Computed values

Formula; Symmetry; System; Theory; V/N [Å^3/atom]; measured
Mg2PtO4; Imma; -; r2SCAN meta-GGA; 11.1; -
TiZrAs; I4/mmm; -; DFT-LDA; 16.8; -
Mg2NaRbSb2; P4mm; -; PBEsol+D3(BJ); 29.1; -
SnHf2SSe5; Cm; +1% uniaxial deformation along [010]; HSE06+D3(BJ); 24.1; -
SnSr2I6; C2/m; +1.5% isotropic strain within the (001) plane; PET-OMat-S+D3(BJ) (machine-learned potential); 44.2; -
TiCoAl5; P4/mmm; -; DFT-LDA; 14.6; -
HfPbGe2O8; Pmmm; -; DFT (PBEsol); 11.3; -
Sn2Rh2CaSr; Imma; -; SevenNet-l3i5 (machine-learned potential); 26.5; -
Sr2BaO3; Immm; -; HSE06 hybrid DFT; 19.5; -
InAg2; C2/c; -; r2SCAN meta-GGA; 18.9; -
Sn2Ge3Se2Te2S; Cm; -; DFT-LDA; 24.8; -
trirutile Bi2MgO6; -; -0.5% isotropic strain within the (001) plane; AM05; 12.9; -
ordered PbGe0.5Sn0.5; P3m1; -0.8% isotropic strain within the (0001) plane; r2SCAN meta-GGA; 34.8; -
HgAg2SiSe3Te; Cm; -0.75% isotropic strain within the (001) plane; PET-OMat-S (machine-learned potential); 27.9; -
PdVS2; P-6m2; -; OFR2; 15.6; -
In3NPAs; Cm; -; HSE06 hybrid DFT; 22.5; -
CuCd4; I4/mmm; -; HSE12; 19.5; -
ordered AlP0.8Sb0.2; Imm2; -; r2SCAN meta-GGA; 22.1; -
Al5GaP6; P-4m2; pressure: 2 GPa; GFN1-xTB (tight binding); 21.0; -
Mg2GeO4; Fd-3m; -; PET-OMAD-S (machine-learned potential); 10.1; volume 10.01 Å³/atom (diffraction)
GaCuPt2; P4/mmm; -; HISS; 13.9; -
Ag2RbCsTe2; P-3m1; -; SevenNet-0+D3(BJ) (machine-learned potential); 34.8; -
Ga4PSb3; R3m; -; r2SCAN meta-GGA; 26.6; -
Ag2Sc2Sr3O5Se2; I4/mmm; -; r2SCAN+D3(BJ); 16.8; -